DFT results

RhTc (No. 187), (0001)-oriented surface
functional: r2SCAN+rVV10
surface formation energy: 2.97 J/m2

PdCuZn2 (Fm-3m), (110) surface
functional: PET-MAD
H₂ dissociation TS energy from a machine-learning potential on structures it optimized: 0.40 eV
co-adsorption energy of neighbouring H₂ fragments from a machine-learning interatomic potential at its own optimised geometries: -0.48 eV

Re₂DySiC (No. 63)
functional: r2SCAN meta-GGA
ΔHf: -0.55 eV/atom

spinel In₂MgO₄
functional: r2SCAN meta-GGA
ΔHf: -2.13 eV/atom

BeSbF5 (P4/n)
functional: HSE06 hybrid DFT
theoretical min. direct gap: 6.31 eV
theoretical Eg (with SOC): 6.19 eV

BiBaO₂Cl (No. 63)
functional: HSE06 hybrid DFT
theoretical band gap Eg: 4.34 eV
measured: band gap 3.71 eV (powder, UV-vis diffuse reflectance)

NiSi2 on Si, type A, doped to 3 × 10²⁰ cm⁻³
functional: GGA-PBEsol
work of separation: 2.61 J/m2

BaLi₂GeS₄ (No. 121)
functional: r2SCAN+rVV10
magnetic moment per atom: 0.00 μ_B/atom

niobium-doped WSe₂ with a dopant concentration of 10^20.7 cm⁻³, annealed at 675 °C after growth at 1100 °C, an anion share of 0.65 and a hydrogen partial pressure of 10^−4 bar
functional: r2SCAN
log₁₀ of the hole density in cm⁻³: 20.70
acceptor ionization energy: 0.0823 eV
log10 of the solubility limit in cm⁻³: 21.08
supersaturation Δμ: -0.265 eV

Na₂SO₃ (No. 147)
functional: r2SCAN meta-GGA
mass per unit volume: 2.69 g/cm3
energy relative to competing phases: 69 meV atom⁻¹
E_coh: 4.08 eV/atom
measured: density 2.633 g/cm³ (given as specific gravity), cohesive energy 2364 kJ/mol (298 K)

Cs₂S₂O₆ (No. 186)
functional: r2SCAN meta-GGA
energy of the self-trapped hole level above the valence band maximum: 2.89 eV
EST(h⁺): 1.20 eV

CeAuSb (P63/mmc), (10-11) surface
functional: r2SCAN+rVV10
surface formation energy: 0.91 J/m2